Calculated properties

r²SCAN+D3(BJ)-ATM+SOC run on Cs₂CaCl₂I₂ [I4/mmm, tetragonal], -1.5% uniaxial deformation along [100] finished: calculated E_g = 4.61 eV
HSE run on PdF4 [Fdd2] (remark: doubtful) finished: calculated E_g = 3.09 eV
DFT-LDA run on Al₃InSe₄ [Pm3̄m, cubic], +0.8% uniaxial deformation along [110] finished: calculated E_g = 0.00 eV
HSE run on half-Heusler NaZnSb [F4̄3m, cubic] finished: calculated E_g = 0.69 eV
B1WC run on Pb₂Zn₂Se₃Te [Pm, monoclinic] finished: calculated E_g = 1.47 eV
GGA-PBEsol run on K2YO6Br [Fm-3m] (remark: doubtful: two programs disagree under PBEsol) finished: calculated E_g = 0.56 eV
HSE06+D3(BJ) run on La₃YO₄Br₂I₂ [I4mm, tetragonal] finished: calculated E_g = 4.70 eV
GLLB-SC run on BaTiP₂S₈ [P3̄, trigonal] finished: calculated E_g = 1.59 eV
evGW0@r²SCAN run on Ca₂In₃GaTe₈ [Pm, monoclinic], under biaxial strain of +3.6% in the (010) plane finished: calculated E_g = 1.84 eV
DD-r²SCANH run on CdZn₃Se₄ [P4̄m2, tetragonal], under biaxial strain of +0.75% in the (110) plane finished: calculated E_g = 2.30 eV; vs lab value: CdZn3Se4 (alloy, F-43m): band gap 2.46 eV (film, 15 K, photoluminescence)
HSE06+D3(BJ) run on PtS₂ [P6₃mc, hexagonal], +1.6% biaxial (0001) strain at constant perpendicular cell length finished: calculated E_g = 1.44 eV; vs lab value: unstrained PtS2 (P-3m1): band gap 0.95 eV (layer-type structure)
DFT-LDA run on RhAsSe [P2₁3, cubic], in the unit cell of RhAsTe finished: calculated E_g = 0.64 eV
HSE run on RbK₂ReO₄ [I4̄, tetragonal], under biaxial strain of +1.6% in the (001) plane finished: calculated E_g = 3.43 eV
BLYP run on BaVN₃ [Cmcm, orthorhombic] finished: calculated E_g = 0.00 eV
HSE run on Rb2LiBi [Cmcm], +2% biaxial strain in the (001) plane, other dimensions held finished: calculated E_g = 0.70 eV
HSE run on Mg2SnSiN4 [I-42m], -4.5% uniaxial strain along [100] finished: calculated E_g = 2.75 eV
r²SCAN+rVV10 run on WIr [P4/mmm, tetragonal] finished: calculated E_g = 0.00 eV
HSEsol run on TaWMoRh [P4mm, tetragonal] finished: calculated E_g = 0.00 eV
BEEF-vdW run on RbHS [Cmcm], +2% biaxial strain in the (001) plane, other dimensions held finished: calculated E_g = 3.05 eV
GW (G₀W₀@r²SCAN) run on MgZn₃Ge₄O₁₂ [C2, monoclinic] finished: calculated E_g = 4.71 eV
vdW-DF-C09 run on PtCoO₂ delafossite, under biaxial strain of +2.4% in the (0001) plane finished: calculated E_g = 0.00 eV; vs lab value: unstrained PtCoO2 (delafossite 3R, R-3m): band gap 0 eV (metallic, no gap)
HISS run on SrLa₂Te₂F₄ [I4/mmm, tetragonal] finished: calculated E_g = 1.64 eV
HSE run on AlInN₂ [P4̄m2, tetragonal], +2% uniaxial deformation along [100] finished: calculated E_g = 2.17 eV; vs lab value: Al0.5In0.5N (alloy, wurtzite, P63mc): optical gap 2.56 eV (film, sputtered on sapphire, degenerate n-type 10^20-10^21 cm-3, Burstein-Moss shifted)
r²SCAN run on AgCuBr6 [P312] finished: calculated E_g = 0.00 eV
optB88-vdW run on LiMgTlF₄ [I4mm, tetragonal] finished: calculated E_g = 3.79 eV
DD-RSH-CAM+SOC run on Ba₂CN₂Br₂ [C2/m, monoclinic], -1.5% biaxial (001) strain at constant perpendicular cell length finished: calculated E_g = 6.49 eV
HSE run on Mg₂NCl [R3̄m, rhombohedral] finished: calculated E_g = 3.61 eV
r²SCAN+D3(BJ)-ATM run on YScInAl [P4mm] finished: calculated E_g = 0.00 eV
r²SCAN run on CaLaIn₄ [Imm2, orthorhombic], -1% uniaxial deformation along [100] finished: calculated E_g = 0.00 eV
HSEsol run on HfNb₃CN₃ [Pm3̄m, cubic] finished: calculated E_g = 0.00 eV
HSEsol run on TiTaRuAl3 [Amm2] finished: calculated E_g = 0.00 eV
r²SCAN-L run on TaAlSn [Imma, orthorhombic] finished: calculated E_g = 0.00 eV